formula; symmetry; system; measured; theory; remark; work function [eV]
nickel germanide; -; film with its surfaces parallel to the (001) planes, about 12 Å thick; -; PBE; -; 4.43
MoTi3Si2C6 (1 0 0) surface; C2, monoclinic; 9.7 Å film; -; r²SCAN; -; 3.90
Mn2BaP2; -; film with its surfaces parallel to the (101) planes, about 11 Å thick, with Sb for the outermost P; -; PBEsol; -; 4.32
Nb2Te3S; -; two-dimensional structure; -; r2SCAN+rVV10; -; 5.32
InCa2 (0 1 0) surface; Pnma, orthorhombic; 8.0 Å film; -; WC; -; 2.42
CdMg3; -; film with its surfaces parallel to the (111) planes, about 13 Å thick; -; RPBE; -; 3.31
marcasite chromium diantimonide (0 1 0) surface; -; 16.9 Å film; -; LDA; -; 4.72
NiAs-type vanadium phosphide (10-10) surface; -; 10.7 Å film; -; r²SCAN; -; 4.81
Al4CoRh2Ru (1 1 0) surface; P4mm, tetragonal; 10.4 Å film; -; r²SCAN; -; 4.82
CuAl2; Cmmm; (010) surface, 11.6 Å film; -; revPBE+D3(BJ); -; 4.36
titanium monosilicide (0 1 0) surface; Cmmm, orthorhombic; 6.2 Å film; -; WC; -; 3.60
CoNiSi2; Pmm2; (110) surface, 4.3 Å film; -; r²SCAN; doubtful; 4.95
BiSbSeTe2; -; cadmium-for-bismuth substitution in a sheet, 1 in 4; -; PBE+D3; doubtful; 5.19
1T-titanium diselenide; -; two-dimensional structure, 4 layers; -; LDA; -; 5.63
2H-tantalum disulfide; -; two-dimensional structure, 3 layers; TaS2 (P63/mmc): work function 5.6 eV; LDA; -; 6.19
tungsten phosphide (11-20) surface; P-6m2, hexagonal; 8.0 Å film; -; revPBE; -; 4.46